{"compound": "ordered HgTe0.8Se0.2", "space_group": "R3m", "method": "r2SCAN+rVV10", "remark": "only rough, in a semimetal", "ratio of the second-greatest to the greatest of the three principal plasma energies": 1}
{"compound": "TbCu2In", "space_group": "Fm-3m", "system": "(211) facet", "method": "r2SCAN+rVV10", "work function [eV]": 3.76}
{"compound": "Ni6ZnSb", "space_group": "P-6m2", "system": "(21-30) surface", "method": "r²SCAN", "surface energy [J/m²]": 1.68}
{"compound": "Rh7Pt2", "space_group": "C2/m", "method": "r2SCAN, from the optical spectrum", "plasma energy of the free electrons [eV]": 8.34}
{"compound": "huntite-type yttrium gallium borate", "method": "r2SCANh", "static dielectric constant": 13.3}
{"compound": "FeB-type zirconium monosilicide", "system": "(001) facet", "method": "r²SCAN", "surface energy [J/m²]": 1.89}
{"compound": "rhombohedral lanthanum gallate", "space_group": "R-3c", "system": "wavelength: 589", "method": "HSE06 with independent particles, at long wavelengths", "long-wave refractive index by independent particles on HSE06's bands": 2.02, "long-wave birefringence by independent particles on HSE06's bands": 0.041}
{"compound": "Y3BiS6", "space_group": "P2_1/m", "method": "HSE06", "calculated least direct gap [eV]": 2.65, "calculated band gap with spin-orbit coupling [eV]": 2.03}
{"compound": "Fe2Zn3", "space_group": "I4/mmm", "method": "r2SCAN+rVV10", "density [g/cm³]": 8.06, "energy above competing phases [meV/atom]": 10, "cohesive energy [eV/atom]": 2.99, "states at Fermi level [per eV per atom]": 0.38}
{"compound": "BiSb3Se6", "space_group": "P21/m", "method": "r2SCAN+rVV10", "bulk modulus [GPa]": 30}
{"compound": "ZnInAsTe", "space_group": "R3m", "method": "HSEsol, of the electrons alone, at long wavelengths", "birefringence": 0.036, "refractive index": 3.083}
{"compound": "Mn2AlCr3Se8", "space_group": "R-3m", "system": "(01-15) surface", "method": "r²SCAN", "remark": "may be polar", "surface energy [J/m²]": 0.69}
{"compound": "GaTiTaO6", "space_group": "P42nm", "system": "gap: own, wavelength: 193, period: 100, width: 30, height: 150", "method": "r2SCAN, with independent particles", "film's refractive index n at 193 nm": 2.00, "film's extinction coefficient k at 193 nm": 1.13}
{"compound": "rock-salt ZrN", "space_group": "Fm-3m", "method": "r²SCAN", "contrast of the reflectance between polarisations at 633 nm [points]": 0, "mean ε2 of the transitions between bands from 800 to 2500 nm": 0.488, "mean absorption of a small sphere in water from 700 to 1350 nm [μm² per μm³]": 0.5, "mean absorption of a small sphere in water from 400 to 700 nm [μm² per μm³]": 70.2}
{"compound": "NiAs-type vanadium phosphide", "system": "(10-12) facet", "method": "r²SCAN", "surface energy [J/m²]": 1.82}
{"compound": "CuIn3Sb2Te2", "space_group": "P-4m2", "method": "r2SCANh", "calculated band gap [eV]": 0.58}
{"compound": "CaIn5O8", "space_group": "F-43m", "method": "r²SCAN", "phonon-limited resistivity at 300 K along the best direction in r2SCAN, with any correction for spin-orbit coupling [μΩ cm]": 162.44}
{"compound": "SrAlTaO5", "space_group": "C2/c", "method": "r2SCAN+rVV10", "net magnetic moment [μB per atom]": 0.00}
{"compound": "Sr2LuRuO6", "space_group": "P21/c", "method": "Boltzmann equation in r2SCAN", "remark": "without scattering by spins", "ratio of the best direction's lattice thermal conductivity to the worst's at 300 K by the Boltzmann equation in r2SCAN": 1.10, "lattice thermal conductivity in its worst direction at 300 K by the Boltzmann equation in r2SCAN [W/(m K)]": 3.24, "mean lattice thermal conductivity in r2SCAN at 300 K [W/(m K)]": 3.37}
{"compound": "Zr2Se3", "space_group": "R-3", "system": "(11-20) facet", "method": "r²SCAN", "surface energy [J/m²]": 0.71}
{"compound": "Co(VO)2(PO4)2", "space_group": "P2_1/c", "method": "r2SCAN+U", "lowest optical vibration at Γ [cm⁻¹]": 104}
{"compound": "Hf3GaO", "space_group": "Cmcm", "system": "wavelength: 555, thickness: 200", "method": "PBEsol", "least plasma energy over polarisations [eV]": 2.16, "ratio of the second-greatest to the greatest of the three principal plasma energies": 0.59, "reflectance at 555 nm [%]": 49, "plasmonic quality −ε1/ε2 at 555 nm": 0.00, "lightness L*": 75.5, "redness a*": -3}
{"compound": "Li2Mn3(BO3)3", "space_group": "P1", "method": "r2SCAN+U", "largest atomic moment [μB]": 4.18, "magnetisation [T]": 0.00, "lead of parallel spins over the best other order [meV per magnetic atom]": -13}
{"compound": "CuGaSeS", "space_group": "I2_12_12_1", "method": "AMSET without the carriers' screening of phonons (r2SCAN's bands fitted to HSE06's, with spin-orbit coupling)", "share of polar phonons in the pure crystal's scattering of electrons at 600 K [%]": 93, "ratio of the best axis's peak power factor with electrons at 600 K by AMSET to the worst axis's at that doping": 1.1, "peak power factor with electrons at 600 K by AMSET along the best axis [μW/(cm K²)]": 7.1, "conductivity with 10¹⁹ electrons per cm³ at 600 K by AMSET [S/cm]": 235, "mobility with 10¹⁹ electrons per cm³ at 600 K by AMSET [cm²/(V s)]": 147}
{"compound": "In4SnSe8", "space_group": "P-4", "system": "temperature: 300, grain: 20", "method": "r2SCAN+rVV10", "lattice thermal conductivity in its best direction at 300 K by the Boltzmann equation in r2SCAN [W/(m K)]": 1.35, "mean lattice thermal conductivity with one isotope of each element at 300 K by the Boltzmann equation in r2SCAN [W/(m K)]": 1.35, "share of the heat-carrying phonons' scattering that is by four-phonon collisions at 300 K by the Boltzmann equation in r2SCAN [%]": 17.5, "free path beyond which half of the heat is carried at 300 K by the Boltzmann equation in r2SCAN [nm]": 31.3, "lattice thermal conductivity along a at 300 K by the Boltzmann equation in r2SCAN [W/(m K)]": 1.35, "lattice thermal conductivity along b at 300 K by the Boltzmann equation in r2SCAN [W/(m K)]": 1.35}
{"compound": "BaV3O8", "space_group": "P2_1/m", "method": "r²SCAN", "volume [Å³ per atom]": 13.4}
{"compound": "kesterite-type Ag2ZnGeS4", "method": "HSE06", "calculated least direct gap [eV]": 2.16, "experiment": "Ag2ZnGeS4 (tetragonal, I-42m): band gap 2.5 eV"}
{"compound": "molybdenum tribromide", "space_group": "P6_3/mcm", "system": "temperature: 300", "method": "Boltzmann equation in the hybrid HSE06+D3", "mean width of the phonons, as a share of their frequency, at 300 K by the Boltzmann equation in HSE06 [%]": 3.66, "share of the lattice thermal conductivity that is tunnelling between modes at 300 K by the Boltzmann equation in HSE06 [%]": 3.14}
{"compound": "KFe2As2", "space_group": "I4/mmm", "method": "r2SCAN+DMFT at 600 K with no U on the anions and a fixed double counting", "remark": "as a metal, which may be false", "daylight transmittance of a metal's 10 nm film by DMFT [%]": 45, "paramagnet's gap in DMFT's optics [eV]": 0.0, "weight of the conductivity under 0.5 eV by DMFT, as a share of the bands' [%]": 74, "absorption coefficient at 5000 nm by DMFT [per μm]": 16.5, "reflectance at 5000 nm by DMFT [%]": 70, "solar absorptance of a flat surface by DMFT [%]": 57, "experiment": "band gap 0 eV (a metal, no gap)"}
{"compound": "ScZr2Te4", "space_group": "C2/m", "method": "r2SCAN+rVV10", "formation energy [eV per atom]": -1.20}
{"compound": "NaTlTe", "space_group": "P4/nmm", "method": "AMSET without the carriers' screening of phonons (r2SCAN's bands fitted to HSE06's, with spin-orbit coupling)", "mobility of holes at 600 K by AMSET [cm²/(V s)]": 12, "peak power factor with holes at 600 K by AMSET [μW/(cm K²)]": 19.7, "Seebeck coefficient with 10¹⁹ holes per cm³ at 600 K by AMSET [μV/K]": 480, "peak figure of merit with holes at 600 K for an assumed lattice": 0.78, "mobility of holes at 600 K by AMSET along the second-best axis [cm²/(V s)]": 17, "rate at which polar phonons scatter holes in the pure crystal at 600 K [per ps]": 283.7}
{"compound": "DyTiFe5Co6", "space_group": "Imm2", "system": "(103) facet", "method": "r²SCAN", "surface energy [J/m²]": 2.27}